Computed values

When a two-dimensional (2D) nanosheet of Bi3In2GaSe6Te3 is calculated with DFT-HSE06, the calculated energy gap is 1.29 eV.
When CdMn3Te4 (P-3m1, No. 164) ([11-20] axis strained uniaxially by +3%) is calculated with DFT-r2SCAN (remark: not the ground state), the magnetic moment is 1.81 μB/atom.
When BST 50/50 (Cm, No. 8) ((001)-plane biaxial strain: +1.5%) is calculated with DFT-r2SCAN, the calculated lowest direct band-gap energy E_dir is 2.945 eV. As measured, BaSrTi2O6 (alloy, Pm-3m) has a smallest direct gap of 3.96 eV (film, optical transmittance).
We ran DFT-PBE on MnRhSi (Pnma, No. 62) and found that its length of lattice vector a is 5.977 angstrom, its b is 3.814 angstrom and its lattice constant c is 7.247 angstrom.
When InGa2AlSb4 (Pm, No. 6) is calculated with DFT-PBE, the volume is 31.7 Å³/atom.
We ran PBE+D3(BJ) on zinc-blende BP (F-43m) and found that its Hill-averaged shear modulus GH is 168.9 GPa, its VRH Young's modulus is 381.2 GPa, its C11 is 352.5 GPa, its C12 is 80.18 GPa and its C44 is 195.1 GPa. When it is measured, the shear modulus is 157 GPa (polycrystal, derived from nanoindentation modulus and X-ray bulk modulus), the Young's modulus is 362 GPa (polycrystal, nanoindentation), the C11 is 354 GPa (single crystal, picosecond interferometry at room temperature), the C12 is 100 GPa (293 K) and the C44 is 160 GPa (293 K).
When tristrontium tungstate (R-3, No. 148) (in the Ca3WO6 lattice) is calculated with WC, the effective mass of electrons is 1.18 m_0.
We ran DFT-PBEsol on LuYAl2O6 (P4/mmm) and found that its calculated lowest direct band-gap energy E_dir is 3.553 eV.
When InCuOTe (Pmm2, No. 25) (at p = 2 GPa) is calculated with DFT-PBEsol, the longest center-to-vertex distance in the Te coordination polyhedron is 2.778 angstrom and the relative volume change is -2.720 %.
We ran DFT (LDA) on molybdenum and found that its volume is 15.1 Å³/atom. When it is measured, the volume is 15.57 Å³/atom (diffraction).
When Ta6AlSiC4 (P-6m2) is calculated with PBEsol+SOC (remark: doubtful: it includes the strain energy of another functional's geometry), the ΔEf is -0.62 eV/atom.
When M'-YTaO4 (P2/c) (+1.6% biaxial strain in the (001) plane) is calculated with DFT-PBE, the volume is 12.9 Å³/atom. Measurements on unstrained YTaO4 (P2/c) find a volume of 12.25 Å³/atom (diffraction).
When YAl5N6 (R32, No. 155) (in the ScAl5N6 lattice) is calculated with DFT (LDA), the calculated energy gap is 2.79 eV.
We ran DFT (LDA) on NiAs-type chromium monoantimonide (at p = 10 GPa) and found that its length of lattice vector a is 3.791 angstrom, its lattice constant c is 5.492 angstrom, its calculated density is 8.443 g/cm3, its mean nearest-neighbor separation is 2.584 angstrom, its shortest Sb nearest-neighbour distance is 2.584 angstrom and its longest center-to-vertex distance in the Sb coordination polyhedron is 2.584 angstrom. When CrSb (NiAs type, P63/mmc) at ambient pressure is measured, a = 4.11, c = 5.44 Å. When CrSb (hexagonal, P63/mmc) at ambient pressure is measured, the density is 7.11 g/cm³ (298 K).
When GdCo2Si2 (I4/mmm, No. 139) (uniaxial [001] strain of +2.4%, laterally clamped) is calculated with DFT-PBE, the density of states N(E) averaged over approximately EF ± 0.2 eV is 0.584 states/eV per atom, the DOS spin polarization near EF is 5.51 %, the maximum atom-resolved spin moment is 6.797 Bohr magnetons, the E_strain is 5.209 meV per atom and the uniaxial stress (tension positive) is 4.707 GPa.
We ran DFT-PBE on Cs4BiNbI12 (R-3m, No. 166) (remark: doubtful) and found that its effective mass of electrons is 2.14 m_0.
When MoTiAgAl6 (P2, No. 3) (at p = 7.5 GPa) is calculated with DFT (LDA), the volume is 14.6 Å³/atom.
We ran DFT-HSE06 on CuSbSe2O8 (Pm, No. 6) and found that its calculated lowest direct band-gap energy E_dir is 1.443 eV.
When thallous fluoride (Fm-3m, No. 225) is calculated with r2SCAN+rVV10, the calculated lowest direct band-gap energy E_dir is 2.210 eV.
When PbFCl-type zirconium oxide sulfide is calculated with DFT-PBEsol, the calculated lowest direct band-gap energy E_dir is 0.598 eV.
We ran DFT-r2SCAN on TiZrMoSi6 (P2, No. 3) and found that its volume is 14.6 Å³/atom.
We ran DFT-r2SCAN on Sn2CSi5 (Cmm2, No. 35) ([010] axis strained uniaxially by -0.75%) and found that its length of lattice vector a is 7.619 angstrom, its b is 7.705 angstrom, its lattice constant c is 5.530 angstrom, its calculated density is 3.988 g/cm3, its mean nearest-neighbor separation is 2.211 angstrom and its shortest Sn nearest-neighbour distance is 2.294 angstrom.
When GaAl2P3 (P3m1, No. 156) ((11-20) in-plane biaxial strain of -1.5%, no out-of-plane cell relaxation) is calculated with DFT (LDA), the hole effective mass (harmonic mean over directions) is 0.286 m_0.
When kalsilite KAlSiO4 (P31c, No. 159) is calculated with PBE0@PBE, the calculated lowest direct band-gap energy E_dir is 7.133 eV.